Formula; Symmetry; Method; Remark; Enthalpy of formation [eV per atom]; experiment
PdTa3; #65; HSE06 hybrid DFT; -; -0.20; -
CuLuSe3Sr; #63; DFT (PBEsol); -; -1.53; -
AlInPd2Pt2Ti2; #115; HSE06 hybrid DFT; -; -0.94; -
Hf3Ti3In2; C222; r2SCAN meta-GGA; -; -0.16; -
GeSbTe3; #148; PBEsol+D3(BJ); -; -0.06; -
Ge3Si7; #44; OFR2; -; 0.01; -
In6P5Sb; #156; MS-B86bl; -; -0.16; -
BaV2O6; Pbam; LAK; doubtful: it includes the strain energy of another functional's geometry; -2.82; BaV2O6 (C222): formation enthalpy = -2280 kJ/mol, or -2.63 eV/atom (298 K, thermochemical tables)
HfS6Se2TiZr2; #8; r2SCAN+D3(BJ); -; -1.72; -
ZrAuAg; I4mm; DFT (PBEsol); -; -0.39; -
AgAlO4Zn2; #121; DFT (PBEsol); -; -1.64; -
AuInPd2; #123; LAK; -; -0.44; -
Al8CoFeTi2; #139; DFT (PBEsol); -; -0.33; -
InN2ZnZr4; #187; r2SCAN+rVV10+SOC; -; -1.20; -
Ba2O5W; #15; HSE06 hybrid DFT; -; -2.65; -
Ti2VMo2; R-3m; r2SCAN meta-GGA; -; -0.07; -
Au2InPt; #123; DFT (PBEsol); -; -0.20; -
RbTlPdF3Br; Pm; HSE06 hybrid DFT; -; -1.77; -
Br5Cd4Cl3; #6; r2SCAN+D3(BJ); -; -1.30; -
NiSbSn; #216; r2SCAN+rVV10; -; -0.07; -
GaOY3; #221; DFT-LDA; -; -1.65; -
Ge6LaPt2Sr; #38; DFT (PBEsol); -; -0.75; -
PtTi4Zn; #65; BLYP; -; -0.46; -
Cu2GeMgSe4; #121; N12; -; -0.42; -